First-principles data

Task: estimate the PBEsol result for IrCoSi₄ [P4/mmm].
Answer: atomic volume 14 Å^3/atom

Task: estimate the PBEsol result for Ni.
Answer: C12 186.8 GPa, C44 152.4 GPa, maximum local spin moment 0.649 μ_B, Poisson's ratio (Voigt–Reuss–Hill average) 0.295, speed of sound (longitudinal, polycrystalline) 6.341 km/s and polycrystalline transverse sound velocity 3.417 km/s
Experiment gives Ni (Fm-3m) a C12 of 147.3 GPa (single crystal, 293 K, adiabatic), a C44 of 123.5 GPa (single crystal, 298 K), an ordered moment of 0.6 μB (for Ni, reduced to saturation at 0 K), a Poisson's ratio of 0.31 (polycrystal, 295 K), a longitudinal speed of sound of 5600 m/s (298 K) and a transverse speed of sound of 2.988 km/s (polycrystal, ultrasonic).

Task: estimate the PBEsol result for LuCu5 [F-43m] (+1% biaxial strain in the (001) plane).
Answer: ρ_calc 9.920 g cm⁻³, mean nearest-neighbour distance 2.554 Å, min. Cu–1NN distance 2.414 Å, largest Cu–ligand distance in the first coordination shell 2.992 Å and strain along the (001) plane normal -1.203 %

Q: What does PBEsol give for Cd₃Mg₄S₄Se₃ [R3m] ((112̄0)-plane biaxial strain: +2.4%)?
A: The calculated Eg^dir is 0.967 eV.

Q: What does SevenNet-l3i5 (machine-learned potential) give for PdSe [F4̄3m]?
A: The atomic volume is 23 Å^3/atom.
In the lab, PdSe (P42/mbc) shows a volume of 19.50 Å³/atom (153 K, diffraction).

Task: estimate the LDA result for ordered MoS₀.₅Se₁.₅ [Imm2] ((010)-plane biaxial strain: +1%).
Answer: atomic volume 19 Å^3/atom

Task: estimate the CHGNet 0.3.0 (machine-learned potential) result for FeSi-type RuSi ((001)-plane biaxial strain: -0.75%).
Answer: E_strain -0.820 meV/atom and average in-plane normal stress (+ tensile, − compressive) 0.752 GPa

Task: estimate the SevenNet-l3i5+D3(BJ) (machine-learned potential) result for ordered Sr₀.₂₅Ca₀.₇₅O [R3̄m].
Answer: atomic volume 15 Å^3/atom

Q: What does SevenNet-l3i5 (machine-learned potential) give for TlO₄I [F4̄3m]?
A: The formation energy from the elements is -0.3 eV per atom.

Q: What does PET-OMat-S (machine-learned potential) give for PbZnSSe [Pmm2]?
A: The atomic volume is 27 Å^3/atom.

Q: What does LAK give for Cd₅Sn [R32]?
A: The electronic density of states near the Fermi level (within about 0.2 eV) is 0.372 states/eV per atom.

Q: What does PBE give for hcp Tm ((0001)-plane biaxial strain: +3%)?
A: The maximum local spin moment is 1.209 μ_B.
Experiment gives unstrained Tm (hexagonal, P63/mmc) an ordered moment of 7 μB (for Tm, neutron diffraction).